## Nd6IrO12 [No. 148], gap: own, wavelength: 365, period: 100, width: 30, height: 150
Meep, on r²SCAN results
polarization extinction ratio (PER) of the wire grid at 365 nm: 1.0 dB
wire-grid transmittance T at λ = 365 nm: 92 %

## TiV2C2 [No. 166], element: V
r²SCAN, harmonic results
r2SCAN-calculated lowest optical vibrational frequency at Γ (minus sign for imaginary modes): 158 1/cm
maximum Γ-point phonon frequency ω_max (r²SCAN, no non-analytic term correction): 673 1/cm
DFT (r2SCAN) frequency of the lowest-lying period-doubling lattice mode (imaginary taken as negative): 78 1/cm
r²SCAN minimum phonon frequency (negative if imaginary, otherwise set to 0): 0 1/cm
upper limit of the r2SCAN phonon spectrum: 727 1/cm
first moment of the normalized r2SCAN phonon density of states: 428 1/cm

## MgZn3O4 [No. 8]
perturbation theory (r²SCAN) results
optical dielectric constant (AMSET input): 3.8

## In3Sb5O12 [No. 217]
r²SCAN, averaged at 300 K, over all directions results
average hole effective mass: 4.30 m_0

## SrTi4O9 [P4/n]
HSE06 hybrid DFT results
formation energy: -3.13 eV atom⁻¹

## Ta3Te2 [No. 139]
Eliashberg theory (on r²SCAN's linear response, with PBEsol's spin-orbit correction) results
twice the first moment of the Eliashberg function α²F(ω): 102.6 meV²
α²F-weighted log-average phonon energy from r2SCAN, including any correction for SOC: 11.8 meV

## cubic AlP
phonons at Γ and the response to a field (r²SCAN+rVV10) results
zero-frequency dielectric constant ε(0) given to AMSET: 9.5
effective energy of the polar optical phonons: 62 meV

## AlB2-type NbB2 [No. 191]
r2SCAN meta-GGA results
density: 6.87 g/cm^3
E_hull (compound itself excluded from the hull): 2 meV atom⁻¹
atomization energy per atom: 7.03 eV atom⁻¹
total DOS at the Fermi energy: 0.33 per eV per atom
experiment: density 6.97 g/cm³ (hexagonal), cohesive energy 480.3 kcal/mol, or 6.943 eV per atom (derived from formation enthalpy at 298 K)

## SrPtSn [Pnma], (210) surface
r2SCAN meta-GGA results
surface energy γ: 0.78 J/m^2

## Ba4HfO6 [No. 167]
Boltzmann equation in r²SCAN results
off-diagonal share of the lattice thermal conductivity at 300 K from r2SCAN Boltzmann transport: 16.37 %
max/min LTC anisotropy at 300 K (DFT-r2SCAN + BTE): 1.50
lowest principal lattice thermal conductivity at 300 K from the phonon Boltzmann equation with r2SCAN force constants: 1.99 W/m-K
average frequency-normalised phonon linewidth at 300 K (Boltzmann transport, r2SCAN): 3.04 %
r²SCAN-calculated mean κph at 300 K: 2.32 W/m-K

## Zn5In2S8 [I-4m2]
AMSET without the carriers' screening of phonons (r²SCAN's bands fitted to HSE06's, with spin-orbit coupling) results
μp at 900 K from AMSET: 2 cm² V⁻¹ s⁻¹
(S²σ)_max for hole doping (AMSET, T = 900 K): 6.9 μW/(cm K²)
thermoelectric power from AMSET for 10¹⁹ holes/cm³ at 900 K: 555 uV/K
ZT_max (p-type, T = 900 K, κph assumed): 0.50
AMSET hole mobility along the second-best axis at 900 K: 2 cm² V⁻¹ s⁻¹
hole POP scattering rate at 900 K (undoped crystal): 531.8 per ps

## Cr2Se3 [No. 163]
r2SCAN meta-GGA results
total magnetic moment per atom: 1.20 μB per atom

## Sc2GaGe(110) [No. 38]
r2SCAN meta-GGA results
WF: 4.08 eV

## Hf2Fe3Al [R-3m]
r2SCAN meta-GGA results
K0: 138 GPa

## Cr6O11 [No. 2]
r2SCAN meta-GGA results
K0: 231 GPa

## YCoSn [No. 62]
r2SCAN meta-GGA results
V/N: 21.1 Å3/atom

## SrMg2N2 [No. 164]
HSE06 hybrid DFT results
calculated smallest valence-to-conduction band separation at the same k-point: 2.95 eV
calculated band gap including spin-orbit coupling: 2.94 eV
density: 3.83 g/cm^3
E_hull (compound itself excluded from the hull): -22 meV atom⁻¹

## RaF2 [Fm-3m], (111) surface
r2SCAN meta-GGA results
E_vac − E_VBM: 7.35 eV

## monoclinic Ga2Se3
r²SCANh results
V/N: 25.1 Å3/atom
experiment: volume 24.56 Å³/atom (diffraction)

## MoF6 [Pnma]
r2SCAN meta-GGA results
high-frequency dielectric constant ε∞ (r2SCAN): 2.43

## Ca4SmO(BO3)3 [No. 8]
r²SCAN+rVV10 results
K0: 111 GPa

## NaGaW2O8 [No. 15]
r²SCAN+U results
formation energy: -2.24 eV atom⁻¹

## hexagonal Li2O2 [P63/mmc], temperature: 300
HSE06 hybrid DFT results
lattice contribution to the thermal conductivity at 300 K, maximum over all directions (Boltzmann transport, HSE06): 5.25 W/m-K
average isotopically pure lattice thermal conductivity at 300 K (BTE, HSE06): 5.02 W/m-K
proportion of heat-carrying phonon scattering due to 4-phonon interactions at 300 K (Peierls-Boltzmann equation, HSE06 hybrid functional): 22.6 %
Λ at κ_cum/κL = 0.5 (HSE06 phonon BTE, 300 K): 4.1 nm
κL along a at 300 K (HSE06, BTE): 5.25 W/m-K
b-axis lattice thermal conductivity at 300 K (HSE06, phonon BTE): 5.25 W/m-K

## NdThCo4 [No. 160]
r2SCAN meta-GGA results
V/N: 16.3 Å3/atom